Relaxed structures from a DFT study of P on Bi's site in SrBi2Ta2O9 (Cmc21)

They can include metastable forms and reference structures, such as a clean host or a free molecule. Learned potentials proposed many of the starting structures, and made any amorphous part.

A periodic cell (Bi35O162PSr18Ta36, charge +2), relaxed in r2SCAN:
252
Lattice="12.5713 8.3291 0 12.5713 -8.3291 0 0 0 -16.6749" pbc="T T T"
Bi 7.489 -1.182 -16.371
Bi 20.077 1.545 -16.326
Bi 17.608 4.363 -16.295
Bi 17.568 -1.254 -16.223
Bi 7.771 4.502 -16.161
P 5.408 1.712 -15.64
O 10.433 -2.707 -15.488
O 14.485 -2.676 -15.465
O 2.038 0.006 -15.527
O 23.136 0.083 -15.485
O 14.736 2.837 -15.498
O 10.42 2.866 -15.512
O 10.906 -5.522 -15.374
O 14.264 -5.493 -15.413
O 10.842 0.047 -15.382
O 14.263 0.053 -15.376
O 10.934 5.591 -15.383
O 14.276 5.565 -15.417
O 6.123 0.353 -15.332
O 6.262 -2.599 -15.113
O 18.845 0.103 -15.078
O 18.86 2.878 -15.086
O 18.913 -2.676 -15.022
O 6.295 2.822 -15.007
O 4.11 1.687 -14.777
O 16.513 -1.07 -14.126
Ta 2.098 1.371 -14.09
O 12.585 3.886 -14.068
O 8.683 4.633 -14.053
O 12.753 -7.162 -13.989
Sr 12.593 -4.125 -13.972
O 12.537 -1.581 -13.998
Ta 10.43 -1.363 -13.986
Ta 14.644 -1.358 -13.982
O 8.585 -0.949 -14.036
Sr 12.566 1.372 -13.979
Ta 23.003 1.416 -14.004
O 21.188 1.716 -14.03
Ta 10.542 4.175 -13.98
Ta 14.693 4.168 -14.003
O 16.54 4.574 -14.044
Sr 12.612 6.954 -14.007
Bi 7.543 -4.308 -13.499
Bi 20.169 -1.459 -13.474
Bi 17.629 1.254 -13.51
Bi 17.665 -4.169 -13.351
Bi 4.967 -1.598 -13.44
Bi 7.692 1.223 -13.287
O 2.358 -0.057 -12.782
O 14.591 -5.612 -12.671
O 10.457 -2.861 -12.728
O 14.7 -2.834 -12.719
O 23.118 -0.074 -12.748
O 10.44 2.688 -12.737
O 14.691 2.708 -12.711
O 10.911 -5.618 -12.626
O 10.838 -0.047 -12.59
O 14.286 -0.028 -12.594
O 10.947 5.501 -12.597
O 14.281 5.519 -12.638
O 6.306 -2.879 -12.309
O 18.899 -2.781 -12.274
O 6.27 -0.068 -12.322
O 18.882 -0.049 -12.295
O 6.338 2.74 -12.254
O 18.86 2.697 -12.319
O 12.639 -3.994 -11.362
O 8.647 -4.546 -11.336
O 16.624 -4.364 -11.256
O 3.984 -1.829 -11.346
O 21.248 -1.715 -11.328
O 8.628 1.05 -11.302
O 16.55 1.04 -11.271
O 12.553 1.642 -11.291
O 12.667 7.24 -11.346
Sr 12.633 -6.905 -11.212
Ta 10.489 -4.191 -11.234
Ta 14.733 -4.163 -11.219
Ta 2.126 -1.382 -11.235
Sr 12.579 -1.42 -11.207
Ta 10.543 1.386 -11.192
Ta 14.715 1.374 -11.207
Sr 12.628 4.163 -11.19
Ta 10.524 6.939 -11.23
Bi 7.536 -1.259 -10.701
Bi 17.624 -1.219 -10.678
Bi 20.121 1.539 -10.723
Bi 5.061 1.575 -10.657
Bi 17.602 4.302 -10.719
Bi 7.598 4.343 -10.643
O 10.537 -2.715 -9.964
O 2.187 0.095 -9.974
O 23.109 0.086 -9.961
O 10.463 2.881 -9.957
O 14.347 -5.498 -9.851
O 14.667 -2.691 -9.949
O 14.677 2.861 -9.948
O 10.907 -5.499 -9.841
O 10.877 0.055 -9.819
O 14.271 0.059 -9.829
O 10.937 5.629 -9.841
O 14.319 5.623 -9.839
O 6.3 -2.698 -9.539
O 18.865 -2.684 -9.503
O 6.278 0.089 -9.544
O 18.9 0.089 -9.51
O 6.364 2.86 -9.473
O 18.861 2.852 -9.534
O 8.634 -1.059 -8.569
O 8.658 4.577 -8.553
O 12.626 -7.171 -8.53
O 12.587 -1.631 -8.5
O 16.532 -1.014 -8.54
O 3.995 1.765 -8.526
O 21.229 1.764 -8.546
O 12.588 3.93 -8.518
O 16.547 4.518 -8.535
Ta 10.507 -6.933 -8.45
Sr 12.606 -4.166 -8.423
Ta 10.488 -1.398 -8.44
Ta 14.676 -1.383 -8.437
Ta 2.136 1.394 -8.433
Sr 12.593 1.394 -8.402
Ta 10.515 4.185 -8.434
Ta 14.694 4.175 -8.438
Sr 12.605 6.961 -8.41
Bi 7.57 -4.377 -7.953
Bi 5.015 -1.584 -7.951
Bi 17.62 -4.339 -7.9
Bi 20.145 -1.571 -7.894
Bi 7.559 1.22 -7.926
Bi 17.599 1.203 -7.939
O 10.473 -2.867 -7.169
O 14.697 -2.857 -7.164
O 2.151 -0.09 -7.182
O 23.07 -0.069 -7.168
O 10.472 2.702 -7.182
O 14.698 2.698 -7.17
O 10.912 -5.61 -7.063
O 14.303 -5.608 -7.054
O 10.872 -0.064 -7.064
O 14.286 -0.057 -7.051
O 10.891 5.508 -7.053
O 14.293 5.495 -7.057
O 6.305 -2.892 -6.76
O 6.303 -0.147 -6.803
O 18.857 2.664 -6.758
O 18.843 -2.86 -6.716
O 18.871 -0.099 -6.731
O 6.331 2.677 -6.711
O 8.639 -4.576 -5.79
O 16.538 -4.547 -5.751
O 3.969 -1.776 -5.758
O 21.214 -1.741 -5.751
O 8.635 0.984 -5.756
O 16.531 1.018 -5.763
O 12.581 1.626 -5.757
O 12.598 7.17 -5.751
Ta 10.484 -4.204 -5.667
O 12.584 -3.939 -5.724
Sr 12.586 -1.414 -5.663
Ta 10.487 1.36 -5.667
Ta 14.684 1.364 -5.665
Ta 10.489 6.922 -5.659
Ta 14.688 6.915 -5.66
Sr 12.589 -6.963 -5.641
Ta 14.686 -4.188 -5.649
Sr 12.589 4.147 -5.644
Bi 7.543 -1.323 -5.309
Bi 17.622 -1.292 -5.193
Bi 20.102 1.498 -5.183
Bi 17.611 4.269 -5.185
Bi 5.032 1.55 -5.114
Bi 7.495 4.229 -5.066
O 10.44 -2.725 -4.39
O 14.683 -2.701 -4.387
O 2.077 0.065 -4.393
O 23.092 0.062 -4.366
O 10.462 2.838 -4.397
O 14.675 2.838 -4.389
O 10.875 -5.525 -4.272
O 14.285 -5.515 -4.265
O 14.272 0.041 -4.271
O 10.908 0.05 -4.288
O 10.896 5.594 -4.279
O 14.295 5.59 -4.274
O 6.312 0 -4.072
O 6.337 -2.751 -4.003
O 18.803 -2.716 -3.963
O 18.892 0.02 -3.97
O 18.838 2.812 -3.989
O 6.313 2.775 -3.853
O 8.672 -0.939 -3.07
O 12.533 -1.649 -2.98
O 3.962 1.65 -3.046
O 21.184 1.74 -2.986
O 12.574 3.916 -2.96
O 8.639 4.516 -3.014
O 16.54 4.489 -2.994
O 12.587 -7.157 -2.875
Sr 12.585 -4.188 -2.864
Ta 10.547 -1.404 -2.896
Ta 14.688 -1.375 -2.885
O 16.529 -1.054 -2.928
Ta 2.106 1.369 -2.876
Sr 12.576 1.397 -2.863
Ta 23.026 1.391 -2.876
Ta 10.496 4.161 -2.895
Ta 14.69 4.154 -2.893
Sr 12.582 6.943 -2.883
Bi 7.683 0.944 -2.572
Bi 5.053 -1.623 -2.466
Bi 7.536 -4.412 -2.413
Bi 20.056 -1.69 -2.437
Bi 17.6 1.109 -2.391
Bi 17.47 -4.614 -1.954
O 10.391 -2.852 -1.599
O 14.573 -2.839 -1.627
O 2.098 -0.111 -1.617
O 22.979 -0.083 -1.585
O 10.484 2.691 -1.613
O 14.683 2.688 -1.601
O 10.843 -5.609 -1.491
O 14.425 -5.581 -1.483
O 10.877 -0.058 -1.502
O 14.24 -0.058 -1.502
O 10.841 5.494 -1.495
O 14.265 5.48 -1.512
O 6.435 -0.307 -1.405
O 18.951 -3.144 -1.183
O 6.309 -2.943 -1.202
O 18.862 -0.209 -1.193
O 18.843 2.599 -1.206
O 5.286 1.991 -0.461
O 8.626 0.966 -0.261
O 8.612 -4.603 -0.171
O 12.523 -3.937 -0.212
O 3.966 -1.828 -0.235
O 16.508 0.917 -0.199
O 12.551 7.152 -0.216
Sr 12.59 -6.953 -0.132
Ta 10.449 -4.181 -0.097
Ta 14.618 -4.12 -0.078
O 16.486 -4.048 -0.053
Sr 12.549 -1.382 -0.061
Ta 10.454 1.374 -0.107
Ta 14.672 1.361 -0.104
O 12.572 1.615 -0.141
Sr 12.581 4.132 -0.102
Ta 10.54 6.926 -0.101
Ta 14.714 6.884 -0.137
O 21.225 -1.856 -0.033

A periodic cell (Bi35O162PSr18Ta36, charge +1, atomic moments summing to 0.7 μB), relaxed in r2SCAN:
252
Lattice="12.5713 8.3291 0 12.5713 -8.3291 0 0 0 -16.6749" pbc="T T T"
Bi 7.455 -1.186 -16.374
Bi 17.625 -1.324 -16.349
Bi 20.062 1.541 -16.346
Bi 17.598 4.361 -16.305
Bi 7.719 4.519 -16.25
O 10.415 -2.698 -15.504
O 14.511 -2.693 -15.466
O 2.042 0.009 -15.508
O 23.091 0.085 -15.495
P 5.201 1.535 -15.493
O 14.713 2.837 -15.504
O 10.431 2.86 -15.527
O 10.871 -5.519 -15.373
O 14.343 -5.505 -15.403
O 10.841 0.049 -15.39
O 14.274 0.046 -15.388
O 10.938 5.591 -15.387
O 14.262 5.573 -15.419
O 6.056 0.239 -15.197
O 6.259 -2.629 -15.1
O 18.867 0.052 -15.109
O 6.136 2.723 -15.125
O 18.833 2.852 -15.099
O 18.876 -2.72 -15.04
O 4.099 1.54 -14.363
Ta 14.613 -6.965 -14.053
O 16.519 -1.078 -14.092
O 12.575 3.888 -14.068
O 8.655 4.589 -14.126
O 16.523 4.567 -14.068
O 12.676 -7.167 -14.04
Sr 12.595 -4.129 -13.999
O 12.524 -1.595 -14.023
Ta 10.439 -1.371 -13.998
Ta 14.669 -1.365 -13.998
O 8.587 -0.944 -14.043
Sr 12.566 1.37 -13.995
Ta 22.986 1.413 -14.008
O 21.166 1.725 -14.037
Ta 10.515 4.173 -14.004
Ta 14.675 4.166 -14.013
Sr 12.593 6.942 -13.997
Bi 17.619 1.199 -13.554
Bi 7.522 -4.339 -13.507
Bi 4.968 -1.61 -13.454
Bi 20.143 -1.49 -13.502
Bi 17.644 -4.205 -13.411
Bi 7.679 1.198 -13.331
O 10.439 -2.866 -12.737
O 14.675 -2.843 -12.721
O 2.222 -0.076 -12.745
O 23.086 -0.078 -12.748
O 10.431 2.688 -12.748
O 14.684 2.702 -12.722
O 10.901 -5.621 -12.626
O 14.459 -5.622 -12.644
O 10.843 -0.049 -12.6
O 14.267 -0.038 -12.608
O 10.898 5.493 -12.607
O 14.268 5.505 -12.631
O 6.292 -2.89 -12.302
O 18.873 -2.812 -12.3
O 6.278 -0.092 -12.321
O 18.878 -0.075 -12.315
O 6.334 2.73 -12.307
O 18.831 2.672 -12.329
O 8.633 -4.564 -11.35
O 16.58 -4.432 -11.303
O 12.604 -3.969 -11.342
O 3.958 -1.81 -11.326
O 21.217 -1.731 -11.336
O 8.621 1.038 -11.336
O 16.534 1.015 -11.304
O 12.545 1.64 -11.3
O 12.612 7.205 -11.323
Sr 12.601 -6.929 -11.203
Ta 10.478 -4.189 -11.242
Ta 14.7 -4.165 -11.225
Sr 12.57 -1.417 -11.223
Ta 10.527 1.384 -11.21
Ta 14.701 1.369 -11.225
Sr 12.597 4.16 -11.203
Ta 10.496 6.934 -11.232
Ta 14.673 6.929 -11.225
Bi 7.523 -1.268 -10.717
Bi 17.606 -1.216 -10.702
Bi 20.103 1.543 -10.739
Bi 5.061 1.563 -10.709
Bi 7.581 4.345 -10.686
Bi 17.587 4.297 -10.722
O 10.495 -2.712 -9.969
O 2.137 0.074 -9.958
O 23.063 0.083 -9.962
O 10.45 2.873 -9.963
O 14.677 2.85 -9.954
O 14.672 -2.702 -9.946
O 10.887 -5.499 -9.842
O 14.311 -5.501 -9.85
O 10.858 0.055 -9.829
O 14.259 0.053 -9.841
O 10.9 5.619 -9.842
O 14.28 5.604 -9.838
O 6.269 0.083 -9.554
O 6.285 -2.699 -9.541
O 18.849 -2.691 -9.531
O 18.875 0.091 -9.528
O 6.344 2.858 -9.532
O 18.848 2.858 -9.545
O 8.621 -1.055 -8.559
O 16.517 -1.013 -8.55
O 3.972 1.757 -8.56
O 8.635 4.563 -8.561
O 12.598 -7.174 -8.535
Ta 10.488 -6.928 -8.454
O 12.573 -1.633 -8.521
O 21.209 1.77 -8.544
O 12.572 3.922 -8.523
O 16.526 4.529 -8.545
Sr 12.588 -4.164 -8.425
Ta 10.475 -1.395 -8.447
Ta 14.662 -1.379 -8.443
Ta 2.116 1.4 -8.442
Sr 12.576 1.394 -8.415
Ta 10.489 4.183 -8.443
Ta 14.672 4.171 -8.443
Sr 12.585 6.96 -8.419
Bi 7.554 -4.376 -7.953
Bi 17.611 -4.332 -7.957
Bi 5.012 -1.582 -7.961
Bi 7.554 1.213 -7.965
Bi 20.123 -1.565 -7.917
Bi 17.585 1.2 -7.937
O 10.47 -2.867 -7.176
O 14.675 -2.848 -7.162
O 2.129 -0.079 -7.176
O 23.062 -0.071 -7.179
O 10.454 2.699 -7.19
O 14.681 2.697 -7.175
O 10.895 -5.611 -7.062
O 14.281 -5.606 -7.059
O 10.871 -0.065 -7.067
O 14.267 -0.052 -7.06
O 10.875 5.504 -7.057
O 14.276 5.497 -7.061
O 6.299 -2.879 -6.76
O 6.293 -0.129 -6.806
O 6.321 2.678 -6.789
O 18.843 2.665 -6.763
O 18.829 -2.872 -6.75
O 18.856 -0.105 -6.742
O 8.631 -4.57 -5.79
O 16.527 -4.553 -5.808
O 3.953 -1.772 -5.764
O 21.201 -1.713 -5.79
O 8.625 0.984 -5.783
O 16.516 1.02 -5.774
O 12.565 1.634 -5.756
O 12.581 7.172 -5.751
Ta 10.479 -4.197 -5.666
Ta 14.686 -4.185 -5.654
O 12.577 -3.937 -5.722
Sr 12.577 -1.412 -5.661
Ta 10.474 1.366 -5.677
Ta 14.669 1.368 -5.665
Ta 10.476 6.932 -5.668
Ta 14.674 6.923 -5.667
Sr 12.583 -6.956 -5.64
Sr 12.568 4.153 -5.643
Bi 7.534 -1.291 -5.295
Bi 17.613 -1.275 -5.176
Bi 20.096 1.529 -5.18
Bi 5.034 1.561 -5.192
Bi 17.596 4.308 -5.164
Bi 7.503 4.264 -5.128
O 10.423 -2.711 -4.402
O 14.691 -2.703 -4.383
O 2.072 0.064 -4.388
O 23.072 0.072 -4.379
O 10.437 2.848 -4.406
O 14.669 2.843 -4.392
O 10.873 -5.514 -4.271
O 14.292 -5.519 -4.274
O 14.257 0.043 -4.28
O 10.887 0.059 -4.291
O 10.86 5.602 -4.282
O 14.275 5.595 -4.282
O 6.305 0.035 -4.064
O 6.314 -2.708 -3.993
O 18.87 -2.655 -4.008
O 18.866 0.063 -3.972
O 6.318 2.801 -4.009
O 18.841 2.849 -3.989
O 3.982 1.639 -3.059
O 12.534 -1.642 -3.003
O 8.66 -0.936 -3.034
O 21.185 1.768 -2.986
O 12.559 3.925 -2.971
O 8.609 4.526 -2.982
O 16.523 4.511 -2.998
O 12.584 -7.153 -2.891
Sr 12.595 -4.182 -2.852
Ta 10.537 -1.396 -2.899
Ta 14.685 -1.374 -2.887
O 16.515 -0.997 -2.941
Ta 2.12 1.382 -2.877
Sr 12.567 1.406 -2.869
Ta 23.029 1.397 -2.877
Ta 10.467 4.17 -2.896
Ta 14.672 4.17 -2.892
Sr 12.572 6.953 -2.883
Bi 7.686 1.006 -2.568
Bi 20.063 -1.618 -2.466
Bi 5.055 -1.548 -2.45
Bi 7.548 -4.372 -2.399
Bi 17.576 1.178 -2.399
Bi 17.719 -4.912 -1.852
O 10.425 -2.856 -1.613
O 14.546 -2.804 -1.593
O 2.084 -0.101 -1.619
O 22.973 -0.087 -1.601
O 10.469 2.689 -1.627
O 14.662 2.703 -1.607
O 10.848 -5.614 -1.492
O 14.405 -5.574 -1.491
O 10.887 -0.06 -1.506
O 14.227 -0.045 -1.513
O 10.843 5.494 -1.498
O 14.252 5.494 -1.512
O 6.415 -0.215 -1.38
O 6.318 -2.877 -1.189
O 18.87 -0.108 -1.206
O 18.829 2.665 -1.209
O 18.898 -2.879 -1.14
O 8.624 0.963 -0.264
O 8.616 -4.582 -0.21
O 12.527 -3.968 -0.174
O 3.956 -1.823 -0.227
O 16.505 0.969 -0.244
O 4.634 1.603 -0.194
O 12.564 1.621 -0.151
O 12.545 7.171 -0.207
Sr 12.602 -6.929 -0.125
Ta 10.466 -4.179 -0.1
Ta 14.702 -4.129 -0.097
O 16.544 -4.052 -0.063
Sr 12.563 -1.409 -0.069
Ta 10.458 1.367 -0.115
Ta 14.67 1.362 -0.115
Sr 12.578 4.133 -0.107
Ta 10.537 6.934 -0.102
Ta 14.707 6.904 -0.132
O 21.233 -1.86 -0.02

A periodic cell (Bi15O72PSr8Ta16), relaxed in r2SCAN with forces of up to 0.26 eV/Å left:
112
Lattice="0 0 -11.1166 0 11.1055 -5.5583 12.5713 -2.7764 0" pbc="T T T"
O 10.483 8.412 -15.508
O 1.684 8.367 -15.415
O 6.239 8.507 -15.096
O 12.542 3.923 -14.121
O 8.628 4.575 -14.105
O 3.927 7.33 -14.063
Ta 10.478 4.176 -14.008
Sr 12.559 6.948 -14.01
Ta 2.071 6.962 -14.009
Bi 5.02 3.963 -13.471
Bi 7.546 6.79 -13.499
Bi 4.96 9.514 -13.444
O 1.993 5.486 -12.752
O 10.467 8.234 -12.758
O 10.447 2.685 -12.747
O 1.747 2.724 -12.616
O 10.895 5.485 -12.621
O 1.665 8.277 -12.626
O 6.456 2.833 -12.405
O 6.272 5.509 -12.295
O 6.275 8.23 -12.304
O 3.975 4.074 -11.392
O 8.606 1.007 -11.336
O 12.539 1.581 -11.286
O 8.63 6.521 -11.34
O 3.93 9.286 -11.316
O 0.013 9.967 -11.32
Sr 0.006 1.39 -11.225
Ta 10.462 1.371 -11.227
Sr 12.57 4.12 -11.196
Ta 2.146 4.162 -11.241
Ta 10.47 6.914 -11.238
Ta 2.077 9.697 -11.221
Bi 7.415 -1.16 -10.826
Bi 7.417 4.252 -10.827
Bi 5.005 7.05 -10.728
O 2.057 0.041 -9.966
P 5.111 1.484 -10.024
O 10.434 2.847 -9.963
O 2.044 5.628 -9.959
O 10.494 8.387 -9.97
O 10.855 0.027 -9.831
O 1.794 2.821 -9.842
O 10.868 5.59 -9.845
O 1.686 8.373 -9.836
O 6.086 2.728 -9.551
O 6.12 0.256 -9.535
O 6.209 5.537 -9.503
O 6.292 8.359 -9.531
O 4.083 1.541 -8.703
Ta 10.405 -1.366 -8.451
O 8.587 -0.989 -8.479
O 0.082 1.162 -8.501
Ta 2.063 1.36 -8.48
O 12.553 3.904 -8.5
O 8.599 4.524 -8.477
O 3.937 7.255 -8.543
Sr 0.023 4.163 -8.447
Ta 10.44 4.173 -8.449
Ta 2.08 6.941 -8.445
Sr 12.556 6.949 -8.425
Bi 7.55 6.747 -7.963
Bi 5.032 9.555 -7.974
Bi 5.034 4.095 -7.884
Bi 7.606 1.23 -7.817
O 2.182 -0.1 -7.202
O 10.445 2.665 -7.197
O 2.113 5.446 -7.188
O 10.465 8.24 -7.196
O 10.895 -0.077 -7.068
O 1.841 2.695 -7.076
O 10.859 5.492 -7.059
O 1.679 8.259 -7.064
O 6.274 -0.092 -6.76
O 6.321 2.73 -6.77
O 6.248 5.497 -6.744
O 6.32 8.247 -6.742
O 8.636 0.989 -5.789
O 0.007 4.38 -5.772
O 8.618 6.59 -5.797
O 12.561 7.18 -5.766
O 3.938 9.287 -5.781
Ta 10.507 1.372 -5.675
O 3.985 3.847 -5.724
Ta 2.128 4.155 -5.657
Sr 12.561 4.153 -5.662
Ta 10.473 6.934 -5.678
Ta 2.106 9.698 -5.69
Sr 0.015 1.381 -5.647
Bi 7.513 -1.261 -5.16
Bi 5.032 1.557 -5.167
Bi 5.013 7.152 -5.161
Bi 7.545 4.355 -5.14
O 2.117 0.081 -4.419
O 10.448 2.844 -4.412
O 2.104 5.63 -4.403
O 10.881 0.041 -4.29
O 1.698 2.825 -4.291
O 10.855 5.604 -4.294
O 6.231 0.056 -4.003
O 6.329 2.837 -4.018
O 6.285 5.686 -3.968
O 3.96 1.77 -3.053
O 8.624 -1.08 -3.034
O 0.022 1.154 -2.953
Ta 10.465 -1.382 -2.901
Ta 2.116 1.394 -2.886
Sr 0.004 4.163 -2.848
Bi 7.519 1.266 -2.385
O 2.125 -0.11 -1.653
O 10.846 -0.068 -1.508
O 6.306 -0.153 -1.302

A periodic cell (Bi15O72PSr8Ta16), relaxed in r2SCAN with forces of up to 0.25 eV/Å left:
112
Lattice="0 0 -11.1166 0 11.1055 -5.5583 12.5713 -2.7764 0" pbc="T T T"
O 10.405 8.438 -15.536
O 1.686 8.392 -15.416
O 6.229 8.553 -15.161
O 12.539 3.946 -14.134
O 8.603 4.589 -14.082
Ta 10.455 4.201 -14.021
Ta 2.059 6.97 -14.015
Sr 12.562 6.987 -14.011
O 3.914 7.367 -14.049
Bi 7.524 6.728 -13.562
Bi 4.923 9.468 -13.502
Bi 5.02 3.86 -13.372
O 10.479 2.707 -12.767
O 10.397 8.252 -12.76
O 2.008 5.503 -12.749
O 1.734 2.745 -12.621
O 10.865 5.511 -12.626
O 1.638 8.292 -12.629
O 6.236 8.183 -12.354
O 6.334 5.365 -12.348
O 6.268 2.426 -12.076
O 8.685 0.908 -11.499
O 3.957 4.082 -11.353
O 3.909 9.324 -11.372
Ta 10.489 1.384 -11.253
O 12.551 1.616 -11.29
O 8.603 6.534 -11.313
O 12.528 7.187 -11.286
Sr 0.03 1.402 -11.181
Ta 2.116 4.179 -11.224
Sr 12.551 4.152 -11.214
Ta 10.467 6.945 -11.241
Ta 2.06 9.714 -11.236
Bi 7.533 -1.192 -10.865
Bi 7.646 4.439 -10.721
Bi 5.005 7.047 -10.733
P 5.543 1.752 -10.646
O 6.423 0.513 -9.97
O 10.392 2.864 -9.985
O 2.024 5.646 -9.953
O 10.443 8.422 -9.981
O 2.099 0.068 -9.91
O 10.852 0.07 -9.852
O 10.836 5.603 -9.851
O 1.776 2.834 -9.827
O 1.662 8.384 -9.847
O 6.191 2.881 -9.656
O 6.293 5.652 -9.566
O 6.271 8.413 -9.578
O 8.599 -0.904 -8.575
O 3.925 7.276 -8.588
O 12.516 -1.6 -8.532
Ta 10.457 -1.35 -8.46
O 12.524 3.928 -8.514
O 8.593 4.546 -8.545
Ta 2.153 1.427 -8.429
Sr 12.565 1.396 -8.446
Ta 10.461 4.181 -8.45
Ta 2.07 6.971 -8.445
Sr 12.553 6.956 -8.421
O 3.933 1.789 -8.148
Bi 4.996 9.532 -8.029
Bi 7.642 1.201 -7.904
Bi 4.947 3.922 -7.914
Bi 7.515 6.746 -7.945
O 2.017 -0.074 -7.166
O 10.413 2.682 -7.21
O 2.091 5.481 -7.188
O 10.419 8.255 -7.21
O 10.858 -0.042 -7.06
O 1.605 2.753 -7.057
O 10.833 5.505 -7.063
O 1.675 8.291 -7.071
O 6.295 -0.132 -6.901
O 6.33 2.708 -6.758
O 6.227 5.455 -6.756
O 6.24 8.188 -6.799
O 8.614 0.984 -5.802
O 3.917 3.785 -5.802
O 8.594 6.582 -5.768
O 3.921 9.316 -5.817
Sr 12.562 -1.397 -5.672
Ta 10.477 1.393 -5.67
O 12.542 1.688 -5.735
Ta 2.062 4.161 -5.677
Sr 12.553 4.201 -5.651
Ta 10.446 6.955 -5.676
O 12.541 7.203 -5.743
Ta 2.108 9.745 -5.663
Bi 7.507 -1.275 -5.273
Bi 5.021 1.572 -5.21
Bi 7.489 4.348 -5.181
Bi 5.002 7.148 -5.214
O 2.101 0.068 -4.394
O 10.389 2.879 -4.42
O 2.113 5.638 -4.4
O 10.894 0.078 -4.295
O 1.676 2.834 -4.289
O 10.839 5.631 -4.29
O 6.272 0.065 -4.109
O 6.296 2.854 -3.958
O 6.243 5.7 -3.995
O 8.654 -0.94 -3.065
O 12.567 -1.634 -2.99
O 3.944 1.741 -3.046
Ta 10.506 -1.363 -2.906
Ta 2.098 1.407 -2.892
Sr 0.01 4.197 -2.865
Bi 7.602 1.079 -2.5
O 2.069 -0.061 -1.619
O 10.93 -0.064 -1.525
O 6.384 -0.285 -1.424

A periodic cell (Bi15O72PSr8Ta16, charge +2), relaxed in r2SCAN with forces of up to 0.44 eV/Å left:
112
Lattice="0 0 -11.1166 0 11.1055 -5.5583 12.5713 -2.7764 0" pbc="T T T"
O 10.523 8.4 -15.546
O 1.678 8.346 -15.435
O 6.319 8.479 -15.048
O 8.633 4.446 -14.161
O 12.557 3.929 -14.122
O 3.947 7.345 -14.082
Ta 10.515 4.178 -14.017
Ta 2.088 6.96 -14.026
Sr 0.002 9.706 -14.025
Bi 7.549 6.793 -13.5
Bi 5.028 3.934 -13.436
Bi 4.981 9.533 -13.364
O 10.452 2.663 -12.779
O 2.008 5.489 -12.758
O 10.431 8.208 -12.785
O 1.761 2.725 -12.641
O 10.882 5.477 -12.633
O 1.681 8.275 -12.646
O 6.58 2.824 -12.509
O 6.277 5.499 -12.269
O 6.279 8.179 -12.294
O 8.599 0.961 -11.432
O 3.987 4.067 -11.428
O 4.714 1.083 -11.303
Sr 0.019 1.388 -11.259
Ta 10.439 1.353 -11.251
O 12.551 1.585 -11.274
Ta 2.15 4.157 -11.255
O 8.634 6.444 -11.294
O 3.937 9.289 -11.323
O 0.004 9.966 -11.342
Sr 0.006 6.88 -11.226
Ta 10.474 6.906 -11.231
Ta 2.069 9.693 -11.235
Bi 7.496 4.293 -10.807
Bi 5.018 7.011 -10.789
Bi 7.537 -1.169 -10.598
O 1.975 0.008 -9.969
P 5.202 1.391 -9.963
O 10.407 2.843 -9.99
O 2.116 5.627 -9.959
O 10.473 8.39 -9.99
O 10.844 0.017 -9.857
O 1.802 2.8 -9.864
O 10.9 5.575 -9.855
O 1.677 8.364 -9.861
O 6.013 2.695 -9.669
O 6.193 0.236 -9.46
O 6.209 5.534 -9.503
O 6.237 8.355 -9.53
O 4.086 1.44 -8.834
O 8.586 -1.082 -8.669
Ta 10.466 -1.406 -8.478
O 0.055 1.178 -8.494
Ta 2.061 1.347 -8.511
Sr 0.023 4.133 -8.488
Ta 10.419 4.16 -8.477
O 8.593 4.549 -8.506
O 0.004 6.646 -8.511
Ta 2.024 6.926 -8.453
O 3.916 7.418 -8.476
Sr 12.558 6.95 -8.447
Bi 7.537 6.812 -7.964
Bi 4.854 9.35 -7.985
Bi 5.041 4.107 -7.906
Bi 7.66 1.263 -7.685
O 2.178 -0.1 -7.221
O 10.415 2.646 -7.226
O 2.168 5.449 -7.197
O 10.482 8.224 -7.226
O 10.807 -0.1 -7.089
O 1.882 2.685 -7.112
O 10.853 5.461 -7.075
O 1.639 8.257 -7.084
O 6.337 2.754 -6.826
O 6.218 5.553 -6.765
O 6.311 8.348 -6.759
O 6.315 -0.092 -6.665
O 0.014 4.348 -5.843
O 8.609 6.634 -5.814
O 12.552 7.155 -5.798
O 3.902 9.2 -5.819
O 8.636 1.037 -5.697
Sr 0.033 1.381 -5.661
Ta 10.558 1.375 -5.683
O 4.016 3.807 -5.723
Ta 2.165 4.133 -5.671
Sr 12.567 4.14 -5.671
Ta 10.492 6.919 -5.715
Ta 2.079 9.687 -5.709
Bi 7.596 4.457 -5.188
Bi 5.041 1.549 -5.123
Bi 5.037 7.157 -5.114
Bi 7.538 -1.22 -4.983
O 2.124 0.07 -4.432
O 10.52 2.829 -4.429
O 2.107 5.606 -4.413
O 10.897 0.031 -4.309
O 1.692 2.815 -4.321
O 10.839 5.595 -4.31
O 6.425 2.845 -4.085
O 6.322 5.687 -3.955
O 6.336 0.166 -3.79
O 3.958 1.815 -3.116
O 8.645 -1.053 -2.98
O 0.036 1.147 -2.975
Ta 10.493 -1.377 -2.902
Ta 2.124 1.387 -2.898
Sr 0.025 4.162 -2.854
Bi 7.757 1.631 -2.69
O 2.124 -0.127 -1.676
O 10.895 -0.073 -1.521
